Q: What does r2SCAN+D3(BJ) give for AuAgBr2Cl2 in P-1, No. 2?
A: The average volume per atom is 26.0 Å³ per atom.

Experiment gives SrGeO3 (cubic perovskite, Pm-3m) at ambient pressure a smallest direct gap of 3.5 eV.
Q: What does DFT-HSE06 give for cubic perovskite strontium metagermanate (pressurized to 10 GPa)?
A: The calculated Eg (direct) is 3.483 eV.

Q: What does DFT (LDA) give for CuMoTiZr in F-43m, No. 216?
A: The average volume per atom is 15.5 Å³ per atom.

Q: What does DFT-r2SCAN give for ZrV2N in Cmmm, No. 65?
A: The lowest q = 0 optical phonon frequency ν_opt (minus sign if imaginary) is 154.1 cm^-1.

Q: What does GFN1-xTB (tight binding) give for ordered InP0.25As0.75 in P3m1, No. 156?
A: The average volume per atom is 27.6 Å³ per atom.

Task: estimate the DFT-r2SCAN result for TiTa2Mn3 in P4/mmm.
Answer: average volume per atom 13.8 Å³ per atom

Task: estimate the PET-OMat-S (machine-learned potential) result for AuNb in Pmma, No. 51.
Answer: average volume per atom 17.7 Å³ per atom

Q: What does DFT-r2SCAN give for Sr4BaN2S2 in C2/m, No. 12?
A: The mh* (harmonic average over directions) is 1.985 m_e, the highest Γ-point phonon frequency of the simulation cell is 380.9 cm^-1 and the energy of mixing ΔE_mix (reference states: Sr5N2S2 and Ba5N2S2, both in space group C2/m) is 6.300 meV/atom.

Task: estimate the MS-PBEl result for Ni2VNb in Imma, No. 74.
Answer: E_form -0.13 eV atom⁻¹

Q: What does DFT-PBEsol give for Al2Fe2Re3Cr in Fmmm, No. 69?
A: The average bond length from Re to its 14 closest atoms is 2.723 Å.

Task: estimate the PET-OMat-S (machine-learned potential) result for Pb3Rh5 in Cmmm, No. 65.
Answer: bulk modulus B0 137 GPa

Task: estimate the HSE06+D3 result for AsCl2Br in P1 (at 8 GPa).
Answer: a-axis lattice constant 3.613 Å, lattice parameter b 5.096 Å, unit-cell edge length c 5.789 Å, ρ_calc 4.146 g/cc, avg. NN distance rNN 2.239 Å and shortest As–X distance (X in the first shell) 2.202 Å